Computed values

- pyrophanite (MnTiO3): r2SCAN+U volume per atom 11 Å^3/atom; vs measured: volume 10.89 Å³/atom (diffraction)
- YAsS (space group P4/nmm): r2SCAN+rVV10 E_f -1.8 eV/atom
- ZrNi3Ga2 (space group P63/mmc): r²SCAN density ρ 8.30 g cm⁻³, energy above the convex hull of competing phases 1 meV/atom, E_coh per atom 4.76 eV/atom, density of states at the Fermi level 0.52 per eV per atom
- Mo2Ni3Si (space group P63/mmc): r²SCAN E_f -0.3 eV/atom
- MgSeO4 (space group Pnma): r²SCAN density ρ 3.73 g cm⁻³, energy above the convex hull of competing phases -68 meV/atom, E_coh per atom 4.17 eV/atom
- cubic BAs (space group F-43m): r²SCAN net magnetization 0.0 Bohr magnetons per atom
- LiAlGeSe4 (space group I-4): r2SCAN+rVV10 net magnetization 0.0 Bohr magnetons per atom
- CaNi4In6 (space group I-42m): r²SCAN volume per atom 19 Å^3/atom
- MgBeSi2N4 (space group I-4): r²SCAN net magnetization 0.0 Bohr magnetons per atom
- double perovskite Ca2ScSbO6: r²SCAN density ρ 4.68 g cm⁻³, energy above the convex hull of competing phases -54 meV/atom, E_coh per atom 5.74 eV/atom
- Sr3InP3 (space group Pnma), (101) surface: r²SCAN surface energy γ 0.7 J/m²
- ScTe2 (space group P-3m1): r2SCAN+rVV10 calculated band gap Eg 0.0 eV
- Pt8In (space group I4/mmm), (4 1 1) face: r²SCAN electron work function 5.3 eV
- ilmenite-type NaBiO3: AFQMC on cohesion (with the RPA's size correction) cohesive energy from auxiliary-field quantum Monte Carlo 3.63 eV/atom, relative correlation contribution to the cohesive energy 63.4 %
- F (space group Cmce), (1 0 0) face, alternative termination: r2SCAN+rVV10 surface energy γ 0.1 J/m²
- CaSbO2I (space group P21/m): r2SCANh calculated minimum direct band gap 4.30 eV, density ρ 4.81 g cm⁻³, energy above the convex hull of competing phases 15 meV/atom
- CoBe3 (space group I4/mmm), (1 0 1) face: r²SCAN surface energy γ 2.7 J/m²
- Mn3CoSi4 (space group R3): r²SCAN net magnetization 0.8 Bohr magnetons per atom
- LiCa3OsO6 (space group R-3c): HSE calculated minimum direct band gap 2.71 eV
- dolomite-type MgSn(BO3)2: r²SCAN G-modulus 91 GPa, modulus of elasticity 228 GPa
- KLi2As (space group Pmmn): r²SCAN E_f -0.7 eV/atom
- Sr5Bi2Te2Se6 (space group P-3m1): a photovoltaic cell's simulation (drift-diffusion, with HSE06's gap and AMSET on r2SCAN's bands) PCE under solar illumination 0 %
- K2NiF4-type K2CoF4: HSE largest atomic magnetic moment 2.64 μ_B, magnetization 0.00 T, energy of the lowest non-ferromagnetic order relative to the ferromagnetic state -31 meV per magnetic atom
- Gd3AlO6 (space group Cmc21): r²SCAN (remark: the magnetic order is undecided) largest atomic magnetic moment 6.86 μ_B, magnetization 0.00 T, energy of the lowest non-ferromagnetic order relative to the ferromagnetic state -4 meV per magnetic atom
- SrAg6Ge2 (space group P4/mmm): the RPA on the volume (on r2SCAN's orbitals) V_RPA 19.43 Å^3/atom
- Ra2GeS4 (space group Pnma), (001) surface: r2SCAN+rVV10 VBM depth below vacuum 4.6 eV
- Zr4Zn2O (space group Pbam), (041) surface: r²SCAN surface energy γ 1.1 J/m²
- Sr5P2O2 (space group P4/mmm): r2SCAN+rVV10 net magnetization 0.0 Bohr magnetons per atom
- ordered MgSe0.5S0.5 (space group P-4m2): HSE calculated minimum direct band gap 3.83 eV
- ordered Sr2NI0.5Br0.5 (space group R-3m): r²SCAN density ρ 4.71 g cm⁻³, energy above the convex hull of competing phases 2 meV/atom, E_coh per atom 3.83 eV/atom
- TiTe4 (space group P4/mcc): r2SCAN+rVV10 net magnetization 0.0 Bohr magnetons per atom
- MgBeSi2P4 (space group I-4), compare: mixture: RPBE against the same mixture relaxed again E_RPBE(compound) − E_RPBE(competing-phase mixture) 52 meV/atom